Simulation summary

compound, space group, system, experiment, method, remark, calculated bandgap energy [eV]
Sc3Pb, "P63/mmc, No. 194", -, -, DFT-LDA, -, 0.00
Na3LiH4Se4, "P1, No. 1", -, -, HSE06 hybrid DFT, -, 3.69
La2Ga3Ge, Pmm2, -, -, HSE06 hybrid DFT, -, 0.00
SrRhSb, "P63/mmc, No. 194", -, -, HSE06 hybrid DFT, -, 0.00
In3AlO6, "P-6m2, No. 187", [11-20] axis strained uniaxially by +0.8%, -, DFT (PBEsol), -, 1.20
Sc6ZnGeN8, "P-42m, No. 111", -, -, vdW-DF2, -, 1.55
lead metastannate, "R-3, No. 148", -, "PbSnO3 (Fd-3m): band gap 2.8 eV (powder, UV-vis diffuse reflectance)", HSE06 hybrid DFT, doubtful: it relaxed to a cell whose proportions differ from the given one's by over 8%, 4.50
Mg3TiAg4, "P4/mmm, No. 123", keeping the Mg3ScAg4 lattice, -, DFT (PBEsol), -, 0.00
B3P2N, Cmcm, -, -, DFT-LDA, "doubtful: the cells may differ in a second way, such as a distortion that only some of them made, so their differences needn't come from the stated change", 0.00
Nb2W2VC5, "P3m1, No. 156", -, -, WC, -, 0.00
AuCd2AlSe4, "I-42m, No. 121", keeping the AgCd2AlSe4 lattice, -, MN15, -, 2.51
ZnHgTe2, "P3m1, No. 156", -3% biaxial strain parallel to (11-20), -, HSE06 hybrid DFT, -, 0.79
RuSn2, "I4/mcm, No. 140", +1.6% biaxial (100) strain at constant perpendicular cell length, -, r2SCAN-L, -, 0.00
PbZn3S2Se2, "Cmm2, No. 35", -, -, r2SCAN meta-GGA, -, 1.14
Na2La4Ta2S11O, P1, at 4.5 GPa, -, revPBE0, -, 2.86
Ni2AuGa, "P4/mmm, No. 123", +2.4% biaxial (001) strain at constant perpendicular cell length, -, r2SCAN meta-GGA, -, 0.00
Cd2Hg4STe5, "P3m1, No. 156", [1-100] axis strained uniaxially by +1.5%, -, PBE0, doubtful, 0.41
chalcopyrite zinc tin phosphide, -, "uniaxial ε_[001] = +1.6%, ε_⊥ = 0", unstrained ZnSnP2 (I-42d): band gap 1.62 eV, HSE06 hybrid DFT, -, 1.55
Ta3MoRu4Au4, "Imm2, No. 44", -, -, DFT (PBEsol), -, 0.00
Cs2AuCl, "Cmcm, No. 63", +2.4% biaxial (001) strain at constant perpendicular cell length, -, GLLB-SC, -, 2.36
Zn4S3Te, "R3m, No. 160", [0001] axis strained uniaxially by -4.5%, -, vdW-DF3-opt2, -, 0.42
ZnInGaS4, "I-4, No. 82", -, -, GW (G₀W₀@r2SCAN), -, 3.31
Sr2Ca2SbBiO, "I4mm, No. 107", [001] axis strained uniaxially by -1%, -, BLYP, -, 0.96
NbCu5, "F-43m, No. 216", -, -, DFT-LDA, -, 0.00
CaSe, P63/mmc, -, "CaSe (NaCl structure, Fm-3m): band gap 3.85 eV (2 K, indirect, X-Gamma)", HSE06 hybrid DFT, -, 3.24
Cu2Ag2Al, "I4/mmm, No. 139", -, -, LDA+SOC, -, 0.00
Ti2SnPtSe8, "P2/m, No. 10", -, -, rVV10, -, 0.00
chalcopyrite silver thiogallate, "I-42d, No. 122", [001] axis strained uniaxially by +1.5%, unstrained AgGaS2 (I-42d): band gap 2.73 eV, HSE06 hybrid DFT, -, 2.21
Ca4PBiCl2, P2/m, -, -, DFT (PBEsol), -, 0.46
TlKHgTe, "F-43m, No. 216", -, -, DSH, -, 1.74
TiTaWAl, F-43m, -, -, SOGGA, -, 0.00
orthorhombic tridymite (silica), "C2221, No. 20", -, SiO2 (phase not stated): band gap 9.0 eV (300 K), HSE06 hybrid DFT, -, 7.40